Relaxed structures from a DFT study of P on Bi's site in SrBi2Ta2O9 (Cmc21)

They can include metastable forms and reference structures, such as a clean host or a free molecule. Learned potentials proposed many of the starting structures, and made any amorphous part.

A periodic cell (Bi15O72PSr8Ta16, charge +2), relaxed in r2SCAN with forces of up to 0.23 eV/Å left:
112
Lattice="0 0 -11.1166 0 11.1055 -5.5583 12.5713 -2.7764 0" pbc="T T T"
O 10.473 8.368 -15.458
O 1.783 8.352 -15.377
O 6.191 8.469 -15.074
O 8.633 4.585 -14.063
Ta 10.458 4.173 -13.981
O 0.046 6.657 -14.022
Ta 2.099 6.908 -13.961
O 3.965 7.306 -13.984
Sr 0.038 9.74 -13.99
Bi 7.516 6.788 -13.583
Bi 4.851 9.399 -13.438
O 10.494 2.689 -12.673
O 2.259 5.407 -12.689
O 10.456 8.264 -12.693
O 1.763 2.702 -12.6
O 10.888 5.495 -12.602
O 1.704 8.247 -12.582
O 6.301 5.427 -12.376
O 6.118 2.653 -12.294
O 6.254 8.208 -12.288
O 8.508 0.95 -11.296
O 8.627 6.579 -11.334
O 12.564 7.149 -11.279
O 3.948 9.304 -11.276
Ta 10.315 1.326 -11.213
Sr 0.018 1.36 -11.159
Ta 2.046 4.101 -11.182
Sr 12.548 4.126 -11.192
O 0.142 4.367 -11.236
Ta 10.524 6.936 -11.225
Ta 2.074 9.675 -11.197
O 4.052 3.323 -11.134
P 5.315 2.427 -10.968
Bi 6.749 -0.676 -10.824
O 5.076 0.958 -10.678
Bi 7.743 4.569 -10.74
Bi 5.015 7.038 -10.707
O 2.127 0.04 -9.862
O 10.869 0.039 -9.85
O 10.461 2.8 -9.933
O 2.264 5.562 -9.928
O 10.486 8.374 -9.907
O 1.742 2.779 -9.778
O 6.187 3.003 -9.818
O 10.873 5.571 -9.848
O 1.696 8.327 -9.822
O 6.385 5.742 -9.56
O 6.277 8.456 -9.566
O 8.646 4.588 -8.552
O 12.565 -1.62 -8.464
O 0.032 6.662 -8.515
O 3.985 7.297 -8.538
Ta 10.47 -1.367 -8.434
O 8.654 -0.888 -8.37
Ta 2.159 1.409 -8.379
Sr 12.567 1.359 -8.429
Ta 10.495 4.174 -8.428
Ta 2.109 6.934 -8.416
Sr 0.033 9.723 -8.388
O 3.928 1.884 -8.106
Bi 4.908 9.481 -8.123
Bi 4.961 3.96 -7.879
Bi 7.541 6.849 -7.889
Bi 7.762 1.194 -7.773
O 10.429 2.699 -7.164
O 2.136 5.45 -7.157
O 2.097 -0.106 -7.12
O 10.903 5.493 -7.05
O 10.429 8.258 -7.137
O 6.292 -0.124 -6.951
O 10.92 -0.029 -7.037
O 1.617 2.735 -6.999
O 1.775 8.265 -7.038
O 6.376 2.752 -6.758
O 6.268 5.529 -6.73
O 6.255 8.344 -6.739
O 8.647 1.019 -5.823
O 3.965 3.791 -5.777
O 4.019 9.369 -5.754
O 12.568 1.71 -5.711
O 8.645 6.51 -5.73
O 0.029 9.933 -5.708
Sr 0.006 1.343 -5.65
Ta 10.583 1.381 -5.644
Ta 2.089 4.133 -5.649
Ta 10.492 6.926 -5.634
Sr 0.053 6.989 -5.61
Ta 2.161 9.741 -5.618
Bi 7.531 -1.342 -5.353
Bi 4.994 1.56 -5.311
Bi 7.575 4.383 -5.258
Bi 4.99 7.199 -5.215
O 2.15 5.594 -4.352
O 2.048 0.015 -4.339
O 6.348 0.126 -4.26
O 10.925 0.052 -4.279
O 1.671 2.813 -4.269
O 10.437 2.824 -4.343
O 10.902 5.567 -4.261
O 6.295 2.872 -4.005
O 6.241 5.617 -3.99
O 3.949 1.74 -3.151
O 8.68 -0.902 -3.136
O 12.554 -1.612 -2.905
Ta 10.515 -1.39 -2.871
Ta 2.14 1.388 -2.878
Bi 7.625 1.104 -2.78
Sr 0.011 4.145 -2.821
Bi 5.091 4.078 -2.619
O 6.339 -0.183 -1.698
O 2.122 -0.081 -1.585
O 10.858 -0.031 -1.473

A periodic cell (Bi15O72PSr8Ta16, charge +2), relaxed in HSE06 with forces of up to 0.12 eV/Å left:
112
Lattice="0 0 -11.1166 0 11.1055 -5.5583 12.5713 -2.7764 0" pbc="T T T"
O 1.674 8.359 -15.469
O 10.567 8.419 -15.5
O 6.179 8.558 -15.136
O 12.536 3.958 -14.129
O 8.648 4.55 -14.142
Sr 12.556 6.969 -14.056
O 3.9 7.336 -14.095
Ta 10.509 4.178 -14.02
Ta 2.054 6.981 -14.031
Bi 7.487 6.646 -13.492
Bi 4.934 9.441 -13.435
Bi 4.882 3.724 -13.008
O 10.468 2.719 -12.751
O 10.446 8.276 -12.756
O 1.84 2.792 -12.676
O 1.966 5.549 -12.744
O 10.869 5.52 -12.663
O 1.659 8.338 -12.687
O 6.372 5.194 -12.326
O 6.223 8.116 -12.336
O 5.283 2.019 -11.583
O 8.65 0.952 -11.427
O 12.527 1.608 -11.352
O 0.006 10.002 -11.394
Sr 0.001 1.389 -11.26
Sr 12.561 4.162 -11.25
O 8.666 6.48 -11.252
Ta 10.533 6.95 -11.259
O 3.91 9.281 -11.327
Ta 2.091 9.715 -11.263
Ta 10.456 1.386 -11.243
Ta 2.008 4.214 -11.223
O 3.874 4.309 -11.205
Bi 7.396 -1.183 -10.819
Bi 7.763 4.51 -10.605
Bi 4.994 7.01 -10.634
P 5.389 1.727 -10.086
O 2.014 0.016 -9.975
O 10.434 2.848 -9.97
O 10.52 8.395 -9.969
O 10.89 0.031 -9.867
O 1.682 2.825 -9.909
O 1.883 5.639 -9.925
O 10.929 5.602 -9.895
O 1.67 8.385 -9.887
O 6.1 0.368 -9.807
O 6.241 8.422 -9.573
O 6.283 2.83 -9.455
O 6.343 5.647 -9.517
O 4.082 1.699 -9.25
O 8.675 4.633 -8.564
O 3.914 7.229 -8.602
Ta 10.388 -1.343 -8.479
O 8.603 -0.991 -8.537
O 0.161 1.181 -8.457
Ta 2.063 1.379 -8.545
O 12.529 3.942 -8.486
Sr 0.022 4.175 -8.455
Ta 2.057 6.971 -8.465
Sr 0.001 9.745 -8.454
Ta 10.532 4.189 -8.445
Bi 5.002 9.516 -7.961
Bi 5.086 4.115 -7.776
Bi 7.601 6.797 -7.827
Bi 7.642 1.23 -7.704
O 2.293 -0.025 -7.221
O 10.446 2.71 -7.201
O 1.968 2.753 -7.163
O 2.091 5.524 -7.17
O 10.461 8.297 -7.2
O 10.895 -0.051 -7.12
O 10.858 5.531 -7.085
O 1.661 8.302 -7.122
O 6.324 -0.195 -6.842
O 6.301 2.672 -6.714
O 6.309 5.484 -6.746
O 6.259 8.217 -6.747
O 3.902 9.318 -5.853
O 8.675 1.008 -5.804
O 0.021 4.369 -5.841
O 8.649 6.654 -5.791
O 12.552 7.187 -5.808
Sr 0.051 1.416 -5.724
Ta 10.557 1.378 -5.69
O 4.007 3.949 -5.74
Ta 2.151 4.178 -5.687
Sr 0.002 6.94 -5.68
Ta 10.503 6.946 -5.676
Ta 2.084 9.706 -5.716
Bi 7.466 -1.376 -5.274
Bi 5.002 7.146 -5.13
Bi 5.057 1.582 -5.033
Bi 7.495 4.294 -4.976
O 2.045 0.069 -4.427
O 1.729 2.816 -4.353
O 10.501 2.826 -4.417
O 2.061 5.611 -4.39
O 10.935 0.048 -4.34
O 10.86 5.606 -4.324
O 6.351 0.064 -4.112
O 6.282 5.744 -3.984
O 6.3 2.84 -3.851
O 8.69 -0.937 -3.087
O 3.949 1.639 -3.057
O 0.012 1.2 -2.954
Ta 10.56 -1.371 -2.917
Ta 2.102 1.391 -2.917
Sr 0.031 4.195 -2.895
Bi 7.716 0.922 -2.555
O 2.058 -0.056 -1.65
O 10.877 -0.03 -1.558
O 6.43 -0.289 -1.445

A periodic cell (Bi15O72PSr8Ta16), relaxed in HSE06 with forces of up to 0.19 eV/Å left:
112
Lattice="0 0 -11.1166 0 11.1055 -5.5583 12.5713 -2.7764 0" pbc="T T T"
O 1.688 8.344 -15.475
O 10.538 8.409 -15.492
O 6.198 8.584 -15.158
O 12.55 3.95 -14.134
O 8.639 4.495 -14.139
O 3.911 7.352 -14.14
Sr 0.002 9.721 -14.066
Ta 10.501 4.173 -14.036
Ta 2.083 6.962 -14.038
Bi 7.491 6.711 -13.517
Bi 4.979 9.511 -13.431
Bi 5.153 3.311 -13.001
O 10.484 2.736 -12.739
O 1.897 2.793 -12.67
O 10.871 5.517 -12.674
O 1.984 5.561 -12.709
O 1.689 8.323 -12.691
O 10.448 8.276 -12.739
O 6.234 8.153 -12.379
O 6.398 5.374 -12.294
O 8.623 1.081 -11.357
O 12.524 1.544 -11.362
O 0.025 9.971 -11.425
Sr 0.014 1.417 -11.282
O 4.566 1.622 -11.336
Sr 0.014 6.888 -11.27
Ta 10.573 6.94 -11.256
O 3.923 9.326 -11.34
Ta 2.096 9.705 -11.261
Ta 10.485 1.386 -11.241
Ta 2.155 4.206 -11.229
O 8.707 6.486 -11.197
O 3.954 4.34 -11.092
Bi 7.404 -1.163 -10.852
Bi 7.74 4.544 -10.697
Bi 5.049 6.964 -10.732
P 5.165 1.564 -9.973
O 10.504 2.845 -9.961
O 10.653 8.365 -9.961
O 2.041 0.002 -9.94
O 10.862 0.023 -9.868
O 1.748 2.803 -9.898
O 1.849 5.615 -9.917
O 10.978 5.586 -9.898
O 1.67 8.363 -9.895
O 6.028 0.281 -9.691
O 6.102 2.758 -9.649
O 6.245 8.426 -9.578
O 6.347 5.635 -9.533
O 4.077 1.575 -8.834
O 8.693 4.626 -8.609
O 3.92 7.174 -8.63
Ta 10.398 -1.352 -8.468
O 8.611 -0.981 -8.506
O 0.101 1.161 -8.499
Ta 2.022 1.375 -8.515
O 12.538 3.949 -8.456
Sr 0.031 4.192 -8.49
Ta 10.541 4.198 -8.459
Ta 2.077 6.966 -8.477
Sr 0.02 9.775 -8.447
Bi 5.074 9.61 -7.994
Bi 5.099 4.142 -7.892
Bi 7.605 6.85 -7.878
Bi 7.638 1.229 -7.783
O 2.207 -0.019 -7.176
O 10.455 2.715 -7.2
O 2.062 5.527 -7.162
O 10.566 8.292 -7.191
O 10.918 -0.05 -7.116
O 1.845 2.75 -7.143
O 10.869 5.535 -7.085
O 1.692 8.315 -7.129
O 6.299 -0.097 -6.825
O 6.342 2.738 -6.834
O 6.311 5.518 -6.791
O 6.31 8.279 -6.757
O 8.671 1.032 -5.872
O 3.986 3.933 -5.857
O 8.664 6.704 -5.854
O 0.006 4.369 -5.802
O 3.925 9.322 -5.836
O 0 9.957 -5.767
Sr 0.046 1.4 -5.687
Ta 10.55 1.387 -5.7
Ta 2.149 4.173 -5.701
Sr 0.02 6.939 -5.695
Ta 10.52 6.962 -5.688
Ta 2.113 9.708 -5.71
Bi 5.067 1.563 -5.17
Bi 7.514 -1.258 -5.109
Bi 7.506 4.359 -5.087
Bi 5.011 7.179 -5.136
O 2.033 0.034 -4.396
O 1.764 2.806 -4.359
O 10.505 2.824 -4.42
O 2.074 5.592 -4.383
O 10.874 0.032 -4.336
O 10.846 5.599 -4.332
O 6.251 2.928 -4.071
O 6.298 0.131 -4.042
O 6.362 5.818 -4.046
O 8.656 -1.259 -3.118
O 3.99 1.596 -3.119
Ta 10.488 -1.368 -2.924
O 0.065 1.259 -2.938
Ta 2.108 1.398 -2.91
Sr 0.04 4.169 -2.876
Bi 7.54 1.404 -2.3
O 2.065 -0.049 -1.629
O 10.802 -0.037 -1.558
O 6.43 -0.209 -1.398

A periodic cell (Bi15O72PSr8Ta16, charge +1, net moment 1 μB), relaxed in HSE06 with forces of up to 0.16 eV/Å left:
112
Lattice="0 0 -11.1166 0 11.1055 -5.5583 12.5713 -2.7764 0" pbc="T T T"
O 1.679 8.365 -15.472
O 10.54 8.428 -15.512
O 6.187 8.541 -15.128
O 12.538 3.972 -14.149
O 8.637 4.554 -14.114
Sr 12.562 6.965 -14.055
O 3.902 7.373 -14.105
Ta 10.501 4.188 -14.025
Ta 2.068 6.985 -14.035
Bi 7.495 6.716 -13.53
Bi 4.944 9.506 -13.45
Bi 5.144 3.409 -12.891
O 10.492 2.719 -12.766
O 10.452 8.274 -12.762
O 1.829 2.794 -12.676
O 10.874 5.519 -12.659
O 1.953 5.575 -12.718
O 1.662 8.341 -12.683
O 6.35 5.451 -12.274
O 6.248 8.21 -12.342
O 8.669 0.956 -11.457
O 12.569 7.222 -11.371
Sr 0.029 1.411 -11.258
O 4.615 1.613 -11.343
O 12.542 1.587 -11.322
Ta 10.552 6.959 -11.254
O 3.916 9.34 -11.349
Ta 2.095 9.715 -11.254
Ta 10.489 1.389 -11.247
Ta 2.101 4.213 -11.241
O 3.941 4.3 -11.22
O 8.686 6.487 -11.224
Sr 0.011 6.917 -11.248
Bi 7.38 -1.192 -10.824
Bi 7.738 4.549 -10.698
Bi 5.059 6.959 -10.738
O 2.028 0.014 -9.952
P 5.183 1.544 -9.963
O 10.444 2.86 -9.991
O 10.519 8.415 -9.976
O 10.876 0.042 -9.863
O 1.763 2.818 -9.898
O 1.924 5.627 -9.923
O 10.949 5.61 -9.89
O 1.678 8.375 -9.888
O 6.035 0.253 -9.677
O 6.119 2.727 -9.602
O 6.262 8.403 -9.594
O 6.324 5.606 -9.526
O 4.077 1.55 -8.842
O 8.674 4.628 -8.617
O 3.929 7.229 -8.587
Ta 10.403 -1.341 -8.476
O 8.609 -0.985 -8.518
O 0.104 1.183 -8.504
Ta 2.03 1.381 -8.512
O 12.533 3.941 -8.499
Sr 0.04 4.191 -8.477
Ta 10.533 4.201 -8.464
Ta 2.088 6.973 -8.47
Sr 0.017 9.758 -8.451
Bi 5.033 9.518 -7.989
Bi 5.103 4.121 -7.861
Bi 7.606 6.797 -7.851
Bi 7.66 1.24 -7.76
O 2.183 -0.02 -7.183
O 10.449 2.712 -7.22
O 2.078 5.53 -7.163
O 10.499 8.3 -7.216
O 10.91 -0.045 -7.115
O 1.862 2.757 -7.141
O 10.856 5.531 -7.09
O 1.672 8.314 -7.126
O 6.332 -0.14 -6.828
O 6.335 2.709 -6.8
O 6.309 5.491 -6.768
O 6.289 8.247 -6.741
O 3.913 9.313 -5.851
O 8.677 1.027 -5.849
O 3.992 3.922 -5.818
O 0.012 4.397 -5.815
O 8.654 6.695 -5.84
O 12.553 7.192 -5.795
Sr 0.05 1.417 -5.704
Ta 10.559 1.398 -5.701
Ta 2.152 4.183 -5.691
Sr 0.011 6.954 -5.692
Ta 10.513 6.965 -5.685
Ta 2.106 9.718 -5.715
Bi 7.466 -1.35 -5.276
Bi 5.082 1.587 -5.11
Bi 5.004 7.131 -5.124
Bi 7.519 4.316 -5.019
O 2.051 0.057 -4.402
O 1.743 2.818 -4.351
O 10.473 2.849 -4.431
O 2.076 5.611 -4.382
O 10.918 0.067 -4.338
O 10.841 5.619 -4.328
O 6.339 0.063 -4.096
O 6.318 2.861 -3.994
O 6.34 5.781 -4.018
O 3.982 1.636 -3.085
O 8.693 -0.927 -3.038
O 0.028 1.217 -2.976
Ta 10.567 -1.355 -2.918
Ta 2.126 1.407 -2.917
Sr 0.047 4.204 -2.889
Bi 7.731 0.962 -2.521
O 2.049 -0.04 -1.639
O 10.906 -0.026 -1.558
O 6.415 -0.237 -1.42

A periodic cell (Bi15O72PSr8Ta16, charge +2), relaxed in DD-RSH-CAM with forces of up to 0.12 eV/Å left:
112
Lattice="0 0 -11.1166 0 11.1055 -5.5583 12.5713 -2.7764 0" pbc="T T T"
O 10.613 8.402 -15.491
O 6.148 8.563 -15.141
O 12.535 3.986 -14.137
O 8.661 4.529 -14.149
Sr 12.553 6.975 -14.061
O 3.878 7.341 -14.116
Ta 10.52 4.179 -14.024
Ta 2.036 6.983 -14.038
Bi 7.467 6.62 -13.461
Bi 4.93 9.418 -13.414
Bi 4.885 3.69 -12.917
O 10.5 2.746 -12.732
O 1.844 2.806 -12.699
O 10.866 5.536 -12.685
O 1.936 5.573 -12.743
O 10.474 8.3 -12.742
O 1.657 8.351 -12.705
O 6.378 5.172 -12.325
O 6.206 8.103 -12.339
O 5.237 2.001 -11.523
O 8.68 0.936 -11.44
O 12.539 1.607 -11.363
O 12.565 7.209 -11.398
Sr 0.004 1.381 -11.276
Ta 10.47 1.382 -11.251
Sr 12.559 4.17 -11.263
O 8.686 6.463 -11.251
Ta 10.549 6.957 -11.263
O 3.885 9.305 -11.35
Ta 2.075 9.716 -11.268
Ta 1.971 4.219 -11.229
O 3.846 4.33 -11.224
Bi 7.376 -1.175 -10.776
Bi 7.775 4.55 -10.579
Bi 4.982 7.006 -10.585
O 1.996 0.009 -9.969
P 5.368 1.708 -10.039
O 10.471 2.826 -9.956
O 10.538 8.379 -9.956
O 10.909 0.025 -9.89
O 1.682 2.821 -9.93
O 1.873 5.628 -9.921
O 10.935 5.595 -9.913
O 1.666 8.38 -9.908
O 6.074 0.351 -9.791
O 6.191 8.451 -9.59
O 6.349 5.664 -9.533
O 6.261 2.791 -9.422
O 4.068 1.672 -9.217
O 8.639 -1.003 -8.572
O 8.704 4.638 -8.576
O 3.891 7.231 -8.614
Ta 10.414 -1.342 -8.492
O 0.153 1.201 -8.473
Ta 2.046 1.383 -8.549
O 12.539 3.969 -8.511
Sr 0.017 4.184 -8.459
Ta 10.55 4.197 -8.455
Ta 2.034 6.973 -8.47
Sr 0.006 9.756 -8.47
Bi 4.987 9.501 -7.905
Bi 7.599 6.798 -7.772
Bi 7.621 1.226 -7.683
Bi 5.096 4.101 -7.733
O 2.233 -0.002 -7.211
O 10.509 2.746 -7.184
O 1.951 2.769 -7.186
O 2.047 5.548 -7.165
O 10.54 8.331 -7.187
O 10.896 -0.031 -7.141
O 10.871 5.549 -7.105
O 1.658 8.319 -7.143
O 6.353 -0.233 -6.838
O 6.287 2.645 -6.706
O 6.34 5.458 -6.743
O 6.231 8.194 -6.74
O 3.879 9.32 -5.873
O 8.695 1.054 -5.826
O 3.984 3.976 -5.778
O 0.032 4.347 -5.841
O 8.679 6.726 -5.835
O 12.563 7.168 -5.807
Sr 0.054 1.415 -5.737
Ta 10.565 1.381 -5.699
Ta 2.131 4.183 -5.697
Sr -0.001 6.935 -5.691
Ta 10.532 6.95 -5.684
Ta 2.065 9.709 -5.718
Bi 7.433 -1.401 -5.263
Bi 4.999 7.133 -5.092
Bi 5.073 1.567 -4.992
Bi 7.49 4.263 -4.931
O 10.928 0.041 -4.364
O 2.01 0.053 -4.417
O 1.75 2.808 -4.374
O 10.542 2.808 -4.402
O 2.03 5.601 -4.386
O 1.669 8.356 -4.369
O 10.85 5.6 -4.346
O 6.394 0.08 -4.12
O 6.318 5.764 -3.991
O 6.293 2.848 -3.884
O 8.714 -0.946 -3.058
O 3.937 1.6 -3.061
O 0.016 1.229 -2.985
Ta 10.587 -1.367 -2.924
Ta 2.096 1.394 -2.926
Sr 0.035 4.203 -2.92
Bi 7.742 0.873 -2.535
O 2.018 -0.031 -1.637
O 10.9 -0.003 -1.583
O 6.445 -0.312 -1.436

A periodic cell (Bi15O72PSr8Ta16), relaxed in DD-RSH-CAM with forces of up to 0.15 eV/Å left:
112
Lattice="0 0 -11.1166 0 11.1055 -5.5583 12.5713 -2.7764 0" pbc="T T T"
O 10.577 8.39 -15.487
O 6.16 8.607 -15.161
O 8.664 4.481 -14.162
O 3.883 7.338 -14.179
O 12.552 3.97 -14.144
Sr 0.003 9.728 -14.073
Ta 10.519 4.174 -14.042
Ta 2.061 6.961 -14.046
Bi 7.478 6.712 -13.466
Bi 4.981 9.519 -13.384
Bi 5.13 3.3 -12.967
O 1.875 2.797 -12.689
O 10.519 2.758 -12.728
O 10.876 5.53 -12.697
O 1.953 5.57 -12.714
O 1.693 8.329 -12.708
O 10.485 8.295 -12.729
O 6.198 8.124 -12.387
O 6.427 5.345 -12.296
O 8.651 1.083 -11.375
O 12.524 1.538 -11.372
O 3.9 9.352 -11.355
O 0.024 9.955 -11.432
Sr 0.015 1.411 -11.291
O 4.588 1.624 -11.32
Sr 0.014 6.893 -11.28
Ta 10.586 6.938 -11.264
Ta 2.079 9.708 -11.268
Ta 10.505 1.388 -11.248
Ta 2.129 4.204 -11.24
O 8.727 6.48 -11.208
O 3.919 4.319 -11.123
Bi 7.375 -1.153 -10.801
Bi 7.747 4.57 -10.685
Bi 5.041 6.988 -10.664
P 5.159 1.562 -9.954
O 10.676 8.346 -9.956
O 2.012 -0.009 -9.944
O 10.87 0.012 -9.893
O 1.738 2.798 -9.914
O 10.537 2.824 -9.948
O 1.839 5.607 -9.921
O 10.982 5.577 -9.918
O 1.67 8.36 -9.915
O 6.022 0.289 -9.688
O 6.072 2.746 -9.618
O 6.213 8.461 -9.574
O 6.365 5.661 -9.545
O 4.053 1.55 -8.854
O 8.723 4.633 -8.615
O 3.896 7.177 -8.645
Ta 10.42 -1.353 -8.477
O 8.642 -0.997 -8.529
O 0.101 1.176 -8.511
Ta 2.013 1.377 -8.529
O 12.549 3.968 -8.479
Sr 0.029 4.194 -8.499
Ta 10.554 4.2 -8.467
Ta 2.055 6.966 -8.486
Sr 0.022 9.772 -8.464
Bi 5.064 9.594 -7.924
Bi 5.107 4.119 -7.832
Bi 7.603 6.837 -7.815
Bi 7.621 1.224 -7.749
O 2.164 -0.007 -7.179
O 10.505 2.743 -7.184
O 1.846 2.756 -7.166
O 2.03 5.541 -7.163
O 10.606 8.314 -7.182
O 10.92 -0.035 -7.139
O 10.886 5.549 -7.109
O 1.688 8.322 -7.146
O 6.316 -0.125 -6.824
O 6.319 2.7 -6.809
O 6.341 5.484 -6.785
O 6.294 8.262 -6.747
O 8.694 1.056 -5.889
O 3.961 3.951 -5.875
O 8.695 6.72 -5.874
O 3.9 9.32 -5.857
O 0.014 4.347 -5.817
O 0.007 9.941 -5.782
Sr 0.044 1.397 -5.709
Ta 10.563 1.386 -5.71
Ta 2.125 4.173 -5.711
Sr 0.018 6.932 -5.711
Ta 10.546 6.958 -5.697
Ta 2.091 9.707 -5.718
Bi 5.069 1.561 -5.101
Bi 4.996 7.185 -5.086
Bi 7.508 -1.251 -5.048
Bi 7.5 4.353 -5.025
O 2.008 0.027 -4.396
O 10.88 0.019 -4.362
O 1.767 2.797 -4.378
O 10.551 2.802 -4.409
O 2.035 5.58 -4.387
O 10.855 5.59 -4.354
O 1.681 8.34 -4.378
O 6.216 2.961 -4.052
O 6.329 0.166 -4.036
O 6.389 5.852 -4.035
O 8.686 -1.272 -3.13
O 3.969 1.597 -3.11
O 0.065 1.27 -2.959
Ta 10.514 -1.368 -2.932
Ta 2.091 1.399 -2.917
Sr 0.037 4.174 -2.893
Bi 7.559 1.383 -2.252
O 2.036 -0.035 -1.628
O 10.816 -0.024 -1.582
O 6.45 -0.232 -1.383

A periodic cell (Bi15O72PSr8Ta16, charge +1, net moment 1 μB), relaxed in DD-RSH-CAM with forces of up to 0.33 eV/Å left:
112
Lattice="0 0 -11.1166 0 11.1055 -5.5583 12.5713 -2.7764 0" pbc="T T T"
O 10.58 8.406 -15.501
O 6.149 8.561 -15.131
O 12.542 3.989 -14.158
O 8.663 4.548 -14.13
Sr 12.562 6.972 -14.064
O 3.875 7.369 -14.137
Ta 10.519 4.19 -14.03
Ta 2.045 6.984 -14.041
Bi 7.483 6.729 -13.485
Bi 4.936 9.501 -13.407
Bi 5.147 3.405 -12.841
O 10.525 2.748 -12.747
O 1.81 2.797 -12.692
O 10.881 5.538 -12.684
O 1.928 5.586 -12.721
O 1.659 8.347 -12.7
O 10.489 8.299 -12.745
O 6.375 5.438 -12.271
O 6.216 8.189 -12.34
O 8.708 0.936 -11.476
O 12.567 7.213 -11.375
O 3.888 9.355 -11.369
Sr 0.03 1.404 -11.27
Ta 10.514 1.39 -11.252
O 4.646 1.61 -11.325
O 12.548 1.583 -11.331
Ta 2.077 4.212 -11.251
Sr 0.008 6.923 -11.26
Ta 10.564 6.959 -11.261
Ta 2.074 9.719 -11.26
O 3.911 4.283 -11.246
O 8.705 6.477 -11.243
Bi 7.365 -1.189 -10.768
Bi 7.741 4.578 -10.679
Bi 5.045 6.981 -10.674
O 1.998 0.004 -9.954
O 10.478 2.833 -9.971
O 10.536 8.392 -9.961
O 10.893 0.028 -9.89
P 5.176 1.534 -9.947
O 1.753 2.814 -9.915
O 1.912 5.617 -9.927
O 10.954 5.602 -9.911
O 1.673 8.372 -9.909
O 6.031 0.256 -9.67
O 6.085 2.712 -9.582
O 6.221 8.439 -9.598
O 6.34 5.638 -9.537
O 4.053 1.518 -8.862
O 8.643 -0.993 -8.551
O 8.704 4.636 -8.622
O 3.901 7.236 -8.604
Ta 10.428 -1.339 -8.486
O 0.103 1.197 -8.516
Ta 2.02 1.382 -8.524
O 12.542 3.958 -8.522
Sr 0.036 4.195 -8.486
Ta 10.544 4.207 -8.472
Ta 2.063 6.974 -8.48
Sr 0.022 9.758 -8.466
Bi 5.019 9.497 -7.919
Bi 5.107 4.089 -7.81
Bi 7.599 6.784 -7.794
Bi 7.631 1.234 -7.73
O 2.139 -0.007 -7.183
O 10.496 2.749 -7.198
O 1.856 2.764 -7.164
O 2.045 5.546 -7.165
O 10.543 8.332 -7.201
O 10.912 -0.025 -7.14
O 10.874 5.55 -7.115
O 1.667 8.322 -7.144
O 6.359 -0.186 -6.822
O 6.308 2.666 -6.783
O 6.338 5.449 -6.764
O 6.259 8.212 -6.732
O 8.696 1.05 -5.868
O 8.684 6.712 -5.861
O 3.885 9.311 -5.868
O 3.967 3.941 -5.841
O 0.018 4.378 -5.826
O 12.559 7.177 -5.808
Sr 0.05 1.417 -5.724
Ta 10.569 1.398 -5.71
Ta 2.129 4.185 -5.702
Sr 0.009 6.949 -5.707
Ta 10.535 6.963 -5.693
Ta 2.079 9.717 -5.721
Bi 7.447 -1.34 -5.234
Bi 4.992 7.135 -5.072
Bi 5.081 1.588 -5.047
Bi 7.518 4.313 -4.966
O 2.024 0.048 -4.401
O 10.923 0.054 -4.366
O 1.746 2.812 -4.371
O 10.516 2.822 -4.412
O 2.045 5.602 -4.386
O 10.849 5.608 -4.351
O 1.67 8.361 -4.372
O 6.381 0.102 -4.095
O 6.282 2.903 -3.987
O 6.375 5.817 -4.014
O 3.957 1.626 -3.076
O 8.718 -0.915 -3.038
O 0.027 1.227 -3
Ta 10.591 -1.352 -2.927
Ta 2.111 1.408 -2.923
Sr 0.049 4.209 -2.908
Bi 7.759 0.928 -2.475
O 2.021 -0.025 -1.634
O 10.928 -0.006 -1.587
O 6.447 -0.279 -1.408
